Computed values

4H-Cu in P63/mmc, +1% uniaxial strain parallel to [11-20] | PET-OMat-S (machine-learned potential) (remark: without LO-TO splitting) | maximum zone-center phonon frequency (no LO-TO splitting): 246 cm-1
TiO2-II in Pbcn, +1.6% uniaxial strain along [001] | LDA (remark: without LO-TO splitting) | maximum zone-center phonon frequency (no LO-TO splitting): 831 cm-1 [experiment: unstrained TiO2 (rutile, P42/mnm): highest zone-centre phonon = 826 cm⁻¹ (Raman-active B2g mode)]
HgZnS2 in R3m | PET-MAD-S 1.6+D3(BJ) (machine-learned potential) (remark: without LO-TO splitting) | maximum zone-center phonon frequency (no LO-TO splitting): 329 cm-1
W2CoCu in P4/mmm | PET-OMat-S (machine-learned potential) (remark: without LO-TO splitting) | maximum zone-center phonon frequency (no LO-TO splitting): 225 cm-1
BaSr2Ti3O9 in P-3m1 | rigid-ion Morse (force field) (remark: without LO-TO splitting) | maximum zone-center phonon frequency (no LO-TO splitting): 788 cm-1
ordered Ta0.5Nb0.5MoCo4 in P3m1 | MACE-MPA-0 (machine-learned potential) (remark: without LO-TO splitting) | maximum zone-center phonon frequency (no LO-TO splitting): 327 cm-1
Sn2ZrTiO6 in P4mm | MACE-MPA-0 (machine-learned potential) (remark: doubtful: it relaxed to a cell whose proportions differ from the given one's by over 8%; without LO-TO splitting) | maximum zone-center phonon frequency (no LO-TO splitting): 872 cm-1
HfMoTiO6 in Imm2 | MACE-MPA-0 (machine-learned potential) (remark: without LO-TO splitting) | maximum zone-center phonon frequency (no LO-TO splitting): 629 cm-1
InAlO3 in R-3c, lattice fixed to that of LaAlO3 | PBE (remark: without LO-TO splitting) | maximum zone-center phonon frequency (no LO-TO splitting): 595 cm-1
YAg2GaH8 in I-4 | PET-MAD-S 1.6 (machine-learned potential) (remark: without LO-TO splitting) | maximum zone-center phonon frequency (no LO-TO splitting): 1839 cm-1
W2Mo in P-3m1, (0001)-plane biaxial strain: -0.75% | PBEsol (remark: without LO-TO splitting) | maximum zone-center phonon frequency (no LO-TO splitting): 237 cm-1
Y3InGa2N6 in P3m1 | PET-OMAD-S (machine-learned potential) (remark: without LO-TO splitting) | maximum zone-center phonon frequency (no LO-TO splitting): 662 cm-1
Ca2SnTiO6 in P4/mmm | SevenNet-l3i5 (machine-learned potential) (remark: without LO-TO splitting) | maximum zone-center phonon frequency (no LO-TO splitting): 788 cm-1
wurtzite MgO in P63mc, -1.6% uniaxial strain along [1-100] | PBEsol (remark: without LO-TO splitting) | maximum zone-center phonon frequency (no LO-TO splitting): 531 cm-1 [experiment: unstrained MgO (rocksalt, Fm-3m): highest zone-centre phonon = 396.5 cm⁻¹ (single crystal, 295 K, infrared reflectance)]
Cd3F2Br4 in I4/mmm, (001)-plane biaxial strain: +0.8% | PBEsol (remark: without LO-TO splitting) | maximum zone-center phonon frequency (no LO-TO splitting): 479 cm-1
ZnAl2Se4 in I-4, -1% uniaxial strain parallel to [001] | PET-OMat-S (machine-learned potential) (remark: without LO-TO splitting) | maximum zone-center phonon frequency (no LO-TO splitting): 360 cm-1
ordered W0.5Mo0.5 in Cmmm, -0.8% uniaxial strain parallel to [001] | EAM (force field) (remark: without LO-TO splitting) | maximum zone-center phonon frequency (no LO-TO splitting): 271 cm-1
InScO3 in P63/mmc | MACE-MPA-0 (machine-learned potential) (remark: without LO-TO splitting) | maximum zone-center phonon frequency (no LO-TO splitting): 567 cm-1
SnIn2Se4 in I-4m2 | PET-OMat-S (machine-learned potential) (remark: without LO-TO splitting) | maximum zone-center phonon frequency (no LO-TO splitting): 206 cm-1
HfSiO4 in F-43m, +1% biaxial strain in the (001) plane | SevenNet-l3i5 (machine-learned potential) (remark: without LO-TO splitting) | maximum zone-center phonon frequency (no LO-TO splitting): 1045 cm-1 [experiment: unstrained HfSiO4 (I41/amd): highest zone-centre phonon = 1018 cm⁻¹ (Raman spectroscopy)]
ScInAl2O6 in P-3m1 | PBEsol (remark: without LO-TO splitting) | maximum zone-center phonon frequency (no LO-TO splitting): 774 cm-1
ZrCl, nanosheet, ε_biax = +1.6% in plane | LDA (remark: without LO-TO splitting) | maximum zone-center phonon frequency (no LO-TO splitting): 310 cm-1
Mg3SeTe2 in I-4m2 | SevenNet-0 (machine-learned potential) (remark: without LO-TO splitting) | maximum zone-center phonon frequency (no LO-TO splitting): 273 cm-1
B6PSb5 in P3m1 | PET-OMat-S (machine-learned potential) (remark: without LO-TO splitting) | maximum zone-center phonon frequency (no LO-TO splitting): 724 cm-1
Cs2TeI6 in Fm-3m, -1% uniaxial strain parallel to [111] | PBEsol (remark: without LO-TO splitting) | maximum zone-center phonon frequency (no LO-TO splitting): 163 cm-1
α-Ga2O3 in R-3c, +2% biaxial strain in the (0001) plane, other dimensions held | GFN1-xTB (tight binding) (remark: without LO-TO splitting) | maximum zone-center phonon frequency (no LO-TO splitting): 510 cm-1 [experiment: Ga2O3 (corundum, R-3c): highest zone-centre phonon = 686.7 cm⁻¹ (film, Raman scattering)]
InAl2As3 in C222 | MACE-MPA-0+D3(BJ) (machine-learned potential) (remark: without LO-TO splitting) | maximum zone-center phonon frequency (no LO-TO splitting): 350 cm-1
LaAg2 in P6/mmm, lattice fixed to that of LaCu2 | PET-OMat-S (machine-learned potential) (remark: without LO-TO splitting) | maximum zone-center phonon frequency (no LO-TO splitting): 260 cm-1
rutile NiF2 in P42/mnm, (001)-plane biaxial strain: +1.6% | MACE-MPA-0 (machine-learned potential) (remark: without LO-TO splitting) | maximum zone-center phonon frequency (no LO-TO splitting): 458 cm-1
ordered Cd0.5Zn0.5Te in P3m1, -1.5% uniaxial strain parallel to [11-20] | PET-MAD-S 1.6 (machine-learned potential) (remark: without LO-TO splitting) | maximum zone-center phonon frequency (no LO-TO splitting): 175 cm-1
SrTi2HfO6 in R32 | MACE-MPA-0 (machine-learned potential) (remark: without LO-TO splitting) | maximum zone-center phonon frequency (no LO-TO splitting): 617 cm-1
AlPO4 in I-4, (001)-plane biaxial strain: -2% | PBEsol (remark: without LO-TO splitting) | maximum zone-center phonon frequency (no LO-TO splitting): 1084 cm-1